First-principles data

At the PBEsol level, the (11-20) surface of Y2SSeH2 (P-3m1) (9.4 Å film) shows an EA of 3.0 eV.

According to LDA, the (110) surface of Hf4MnFe3 (P4/mmm) (11.0 Å film) has an electronic DOS in a window of about ±0.2 eV centered on the Fermi energy of 0.873 states/eV per atom, a spin polarisation near the Fermi level of -39.27 % and a largest atomic spin magnetic moment of 2.509 Bohr magnetons.

According to PET-OMat-S+D3(BJ) (machine-learned potential), Ga4AsP2Bi (P-42m) has a formation energy from the elements of -0.2 eV per atom.

According to r2SCAN, ZnWSe4 (Pnc2) has an electronic DOS in a window of about ±0.4 eV centered on the Fermi energy of 0.357 states/eV per atom.

According to r2SCAN+D3(BJ), a neutral N-site vacancy (site 4 of 4) in In3Al3B2N8 (Cmm2) (supercell size: 32 atoms) has a net spin magnetisation per cell of 1 Bohr magnetons and a largest atomic spin magnetic moment of 0.109 Bohr magnetons.

At the PBEsol level, Zr5GaCd2 (I4/mcm) shows an electronic DOS in a window of about ±0.4 eV centered on the Fermi energy of 1.204 states/eV per atom.

According to PET-OMat-S (machine-learned potential), a neutral N-site vacancy (site 4 of 6) in Ga2AlN3 (Pm) (48 atoms per supercell, pure elements as reference) has an E_form of 4.0 eV.

At the r2SCAN+D3(BJ) level, neutral S on the Sn site in ZrSnS2Te2 (P-3m1) (supercell size: 24 atoms) shows a mean outward relaxation of the nearest neighbours around the defect of -0.128 Å and a maximum displacement of a host atom from its unrelaxed position of 0.135 Å.

According to MACE-MPA-0 (machine-learned potential), a (10-10)-oriented CrRh2 surface (P63/mmc) (4.6 Å thick layer) has a γ_surf of 2.2 J m-2.

Experiment gives BaSbO2Cl (Cmcm) a volume of 20.63 Å³/atom (diffraction). According to MACE-MPA-0+D3(BJ) (machine-learned potential), BaSbO2Cl (Cmcm) has an average volume per atom of 21 Å³/atom.

According to optPBE-vdW, Nb12CuPb3 (Fm-3) has a calculated bandgap energy of 0.0 eV.

According to HISS, the (010) surface of Mg2Zn2Se3Te (Cm) (6.3 Å film) (remark: doubtful: it includes the strain energy of another functional's geometry) has a γ_surf of 0.4 J m-2.

According to r2SCAN, a neutral Ge-site vacancy in Si3C2Ge (P-4m2) (48 atoms per supercell, pure elements as reference) (remark: doubtful) has an E_form of -1.4 eV.

At the r2SCAN level, In substituting for Mo in ZrMo2VS8 (Imm2) (1 in 4) shows an electronic DOS in a window of about ±0.4 eV centered on the Fermi energy of 0.433 states/eV per atom, a spin polarisation near the Fermi level of 28.82 %, a net spin magnetisation per cell of 2.054 Bohr magnetons and a largest atomic spin magnetic moment of 1.075 Bohr magnetons.

At the optB88-vdW level, substitutional Pb on the In site (site 1 of 4) in In4Al3As6Sb (Cm) (substituted fraction x = 1/12) (remark: doubtful: it includes the strain energy of another functional's geometry) shows a substitution energy of 1.2 eV.

According to PBEsol, CaCoSi (P4/nmm) has an electronic DOS in a window of about ±0.2 eV centered on the Fermi energy of 0.613 states/eV per atom.

According to PBEsol, a thin (0001)-oriented layer of FeCo4 (~8 Å thick ({111} of the parent cubic lattice), outermost Co replaced by Mn) has an average nearest-neighbor distance ⟨dNN⟩ of 2.363 Å, a vertical height h between the lowest and highest atoms of 7.371 Å and a distance from a substituted site to the nearest host atom in the film of 2.507 Å.

According to r2SCAN+rVV10, a (001)-oriented Ti5Co6Ni surface (Immm) (5.9 Å thick layer) has a vacuum work function of 4.6 eV.

According to PBEsol, a (110)-oriented Pd2InAl surface (P4/mmm) (8.6 Å thick layer) has an electronic DOS in a window of about ±0.2 eV centered on the Fermi energy of 0.354 states/eV per atom.

According to LDA, neutral Te on the S site in La2ScTe2S2 (I4/mmm) (supercell size: 35 atoms) has an electronic DOS in a window of about ±0.4 eV centered on the Fermi energy of 0.474 states/eV per atom.

According to HSE06, substitutional Fe on the Co site in Ti2CoIn (P-1) (substituted fraction x = 1/6) (remark: doubtful: the average over energy may be far from the value at the Fermi level itself, and can even change the other way) has an electronic DOS in a window of about ±0.4 eV centered on the Fermi energy of 0.526 states/eV per atom.

According to rVV10, substitutional Nb on the In site in β-InSe (substituted fraction x = 1/16) (remark: doubtful: the moment doesn't fit the electron count, so bands are partly filled on this k-mesh) has a net spin magnetisation per cell of 1.778 Bohr magnetons and a largest atomic spin magnetic moment of 1.012 Bohr magnetons.

According to GW (G0W0@r2SCAN), MgZnS2 (P3m1) has a calculated bandgap energy of 4.2 eV.

At the r2SCAN level, substitutional Zn on the Nb site in 1T-NbSe2 (substituted fraction x = 1/9) shows an electronic DOS in a window of about ±0.4 eV centered on the Fermi energy of 0.451 states/eV per atom.